Computed values

W-Fe compound W3Fe5 (P4/mmm, No. 123), P = 3 GPa by DFT-LDA -> net magnetic moment μ 0.99 μB/atom
CoPt3 (Pm-3m), +1.5% biaxial strain in the (001) plane by r2SCAN meta-GGA -> net magnetic moment μ 0.78 μB/atom; vs experiment: unstrained Co0.25Pt0.75 (Pm-3m): saturation moment per atom 0.61 μB
Mn-Ga-Al compound MnGaAl (P4_2/mmc, No. 131) by v2-sregTM -> net magnetic moment μ 0.49 μB/atom
barium vanadium oxide (BaVO2) (R-3m, No. 166) by PBEsol+SOC (remark: not the ground state) -> net magnetic moment μ 0.63 μB/atom